First-principles data

Cd3SeTe2 (space group P-3m1) / DFT (PBE) / volume: 27.2 A^3/atom
K3CrF7 (space group P4/mbm, #127), collinear AFM, moments changing sign from one (100) plane to the next / DFT (PBE) (remark: doubtful: the gap is so narrow that the bands may be crossed or inverted) / calculated band gap E_g: 0.10 eV
TaReS4 (space group P-6m2, #187) / optB88-vdW / formation enthalpy: -0.94 eV per atom
LaB6 (space group Pm-3m, #221) / DFT (PBE) / cell parameter a: 4.154 Å / density: 4.721 g/cm3 / mean NN distance: 1.859 Å [lab value: a = 4.15 Å (D2_1 (CaB6 type)), density 4.61 g/cm³ (cubic)]
Bi4AsO4I (space group C2/m), +1.5% uniaxial strain along [100] / SevenNet-l3i5 (machine-learned potential) / volume: 21.2 A^3/atom
SnGeS2 (space group Pmn21), +3.6% shear strain between [001] and [100] / rev-vdW-DF2 (remark: doubtful) / effective mass of electrons: 0.32 mₑ
W5Ge3Si7 (space group Fmm2, #42), -1% [100] uniaxial strain / PET-MAD-S 1.6 (machine-learned potential) / volume: 13.7 A^3/atom
RbAsF6 (space group R-3, #148), -1.6% [0001] uniaxial strain / DFT (PBE) / volume: 17.9 A^3/atom
BaPbSn2O6 (space group I-42m), +1.5% biaxial strain in the (001) plane / SevenNet-0 (machine-learned potential) / volume: 14.6 A^3/atom
Ca2TiMnO6 (space group P4/mmm, #123), lattice fixed to that of Sr2TiMnO6 / DFT-LDA / highest spin moment of any atom: 2.527 Bohr magnetons
LiSe (space group P63/mmc) / DFT (PBEsol) / volume: 18.8 A^3/atom
CdHgTe2 (space group Pmc21), +3.6% uniaxial strain along [100] / Stillinger-Weber (force field) / strain energy E_s: 6.195 meV/atom / uniaxial stress (+ tensile, − compressive): 1.636 GPa
LaBiGa2S6 (space group P4/mmm, #123) / DFT (PBEsol) / density: 5.479 g/cm3 / mean NN distance: 2.536 Å / cell parameter a: 4.689 Å / c-axis length: 9.371 Å / avg. NN distance at the Bi site (12 neighbors): 3.306 Å
GeTi3O8 (space group P2/m, #10) / PET-OMat-S (machine-learned potential) / volume: 10.5 A^3/atom
Sn3Se2Te (space group P-3m1), +1.5% biaxial strain in the (0001) plane / DFT (PBE) / volume: 29.7 A^3/atom
half-Heusler ScNiSb / revPBE / calculated band gap E_g: 0.31 eV [lab value: band gap 0.38 eV (Arrhenius fit of resistivity)]
Sn2Si (space group P3m1, #156) / GFN1-xTB (tight binding) / volume: 29.8 A^3/atom
Hf2Ni2Al (space group P4/mbm, #127) / DFT (PBE) / calculated band gap E_g: 0.00 eV
B2 TiCu (space group Pm-3m) / r2SCAN+rVV10 / net magnetization: 0.47 μ_B/atom
CuAu-I ordered InGaAs2 / PET-OMat-S (machine-learned potential) (remark: without LO-TO splitting) / highest phonon wavenumber at q = 0 (without LO–TO splitting): 229 cm-1
Fe3TlTe3 (space group P63/m), +2% uniaxial strain along [0001] / DFT (PBEsol) / average DOS within approximately ±0.4 eV of the Fermi level: 0.646 states/eV per atom / spin polarisation near the Fermi level: 35.36 % / highest spin moment of any atom: 2.080 Bohr magnetons / strain energy E_s: 2.054 meV/atom / uniaxial stress (+ tensile, − compressive): 1.632 GPa
HfZrO4 (space group P21, #4) / DFT (PBEsol) / volume: 11.5 A^3/atom
BaSrRu2O6 (space group P4/mmm, #123), -2% [110] uniaxial strain / DFT (PBE) / calculated band gap E_g: 0.00 eV
Hf2TiO6 (space group P-3m1, #164) / r2SCAN meta-GGA / effective mass of electrons: 2.24 mₑ
Hf5CN4 (space group R-3m, #166) / PET-MAD-S 1.6 (machine-learned potential) / softest optical mode frequency at q = 0 (negative if unstable): 74.88 cm-1
PbSe (space group F-43m, #216) / rev-vdW-DF2 / calculated band gap E_g: 0.51 eV [lab value: PbSe (rocksalt, Fm-3m): band gap 0.26 eV (direct)]
InGa4P5 (space group I-4m2, #119) / GFN1-xTB (tight binding) / volume: 23.0 A^3/atom
Ag2I3 (space group R-3c, #167) / GFN1-xTB (tight binding) / volume: 32.3 A^3/atom
HfSi2 (space group P6/mmm, #191) / DFT-LDA / calculated band gap E_g: 0.00 eV [lab value: HfSi2 (Cmcm): band gap 0 eV (metallic, no gap)]
InAlN2 (space group I-42d, #122) / HSE06@PBE / calculated minimum vertical band gap: 2.356 eV [lab value: Al0.5In0.5N (alloy, wurtzite, P63mc): optical gap 2.56 eV (film, sputtered on sapphire, degenerate n-type 10^20-10^21 cm-3, Burstein-Moss shifted)]
TaNbN2 (space group P3m1, #156) / DFT-LDA / average DOS within approximately ±0.2 eV of the Fermi level: 0.254 states/eV per atom / avg. Fermi velocity v_F: 3.267 10⁵ m/s
L21 TiAlRu2 / r2SCAN meta-GGA / C44: 99.14 GPa / ν_H: 0.307 / longitudinal sound speed in the polycrystalline material: 6.608 km s⁻¹ / transverse elastic wave velocity in the polycrystal: 3.488 km s⁻¹ / Debye temperature from elastic constants: 483.0 K